When AcCdInO4 (P21/c) is calculated with r2SCAN, the V/N is 15 Å³/atom. We ran r2SCAN on La2Pt4Ge3P (P4mm, No. 99) and found that its heat of formation is -1.1 eV/atom. When TlSbTeSe (Cm, No. 8) is calculated with r2SCAN+rVV10, the calculated density is 7.02 g/cm3 and the cohesive energy (E_coh) is 2.89 eV/atom. We ran PBE on Rb3MnO4 (P2_1/m, No. 11) and found that its magnetic moment per atom is 0.0 μB/atom. We ran r2SCAN+D4 on Y(OH)Se (P6_3mc, No. 186) and found that its calculated energy band gap is 2.8 eV. We ran PBE on PbSe (P6_3/m, No. 176) and found that its magnetic moment per atom is 0.0 μB/atom. We ran AFQMC on cohesion (against r2SCAN) on LiAs (P2_1/c, No. 14) and found that its ΔE_coh (AFQMC − DFT) is 0.05 eV/atom. When AcVO4 (I4_1/amd, No. 141) (temperature: 1200) is calculated with PET-MAD, by classical dynamics at 300 K, the coefficient of linear thermal expansion (CLTE) at room temperature from MD simulations using a universal machine-learning potential is 5.8 ×10⁻⁶ K⁻¹. We ran r2SCAN on NpRhIn5 (P4/mmm, No. 123) and found that its V/N is 23 Å³/atom. We ran r2SCAN on La4Cu3MoO12 (Im-3m, No. 229) and found that its calculated density is 7.06 g/cm3, its formation energy with respect to competing phases is 188 meV atom⁻¹, its cohesive energy (E_coh) is 5.76 eV/atom and its DOS at EF is 0.29 per eV per atom. We ran r2SCAN+U on FeAuF6 (P-1, No. 2) and found that its magnetic moment per atom is 0.0 μB/atom. We ran r2SCAN on TbRhBi (P-62m, No. 189) and found that its shear modulus μ is 44 GPa and its Young's modulus is 115 GPa. When Ca4FeO5 (C2/m, No. 12) is calculated with r2SCAN+U, the magnetic moment per atom is 0.0 μB/atom. When CaCuMn2O6 (Cmmm) is calculated with r2SCAN+U, the V/N is 10 Å³/atom. When CoReO4 (Immm) is calculated with r2SCAN+U+rVV10, the largest atomic magnetic moment is 2.53 μ_B, the μ0M is 0.00 T and the energy change from FM to the most stable non-FM ordering is -33.6 meV per magnetic atom. We ran r2SCAN+U on CoMn2O5(OH) (Pmn2_1, No. 31) and found that its magnetic moment per atom is 0.0 μB/atom. We ran HSE06 on KSrBiF6 (P-6) and found that its calculated smallest valence-to-conduction band separation at the same k-point is 6.88 eV, its calculated density is 5.56 g/cm3 and its formation energy with respect to competing phases is 16 meV atom⁻¹. When RbCaSb (P4/nmm, No. 129) is calculated with HSE06, the magnetic moment per atom is 0.0 μB/atom. When Bi2Ge7Te10 (R3m, No. 160) is calculated with r2SCAN+rVV10, the calculated density is 6.65 g/cm3, the formation energy with respect to competing phases is 42 meV atom⁻¹ and the cohesive energy (E_coh) is 3.17 eV/atom. When Fe2VO5 (C2/m, No. 12) is calculated with r2SCAN+rVV10, the V/N is 13 Å³/atom. When K2ZrF6 (Fm-3m, No. 225) is calculated with HSE06, the V/N is 19 Å³/atom. Experiment gives K2ZrF6 (Cmcm) a volume of 14.46 Å³/atom (diffraction). We ran r2SCAN on Pd3Bi2 (Pmmn) and found that its shear modulus μ is 13 GPa and its Young's modulus is 38 GPa. When LiPt2Cu (P6_3/mmc, No. 194) is calculated with r2SCAN, the bulk modulus is 157 GPa. We ran r2SCAN on LaY4N5 (C2/m) and found that its V/N is 15 Å³/atom. We ran r2SCAN on TiNbMo (P4/nmm, No. 129) and found that its magnetic moment per atom is 0.0 μB/atom. We ran r2SCAN on Li2ZnWO5 (P4/nmm, No. 129) and found that its V/N is 11 Å³/atom. We ran r2SCAN on Cs2Pt3S4 (Fmmm, No. 69) and found that its V/N is 27 Å³/atom. When it is measured, the volume is 26.22 Å³/atom (diffraction). We ran r2SCAN on BaMnBiSb (I4/mmm, No. 139) and found that its energy change from FM to the most stable non-FM ordering is -306 meV per magnetic atom. We ran r2SCAN+U on CaFeMo2O8 (P2, No. 3) and found that its magnetic moment per atom is 0.0 μB/atom. We ran HSE06 on RbBr2 (I4/mmm) and found that its calculated energy band gap is 2.6 eV. We ran r2SCAN+rVV10 on Cs4MnSeCl4 (P-4m2, No. 115) and found that its magnetic moment per atom is 0.0 μB/atom. We ran r2SCAN on RbBF4 (I41/amd) and found that its εp of occupied Rb states is -6.12 eV and its energy gap from the top of the Rb p band up to the bottom of the F p band is 0.70 eV.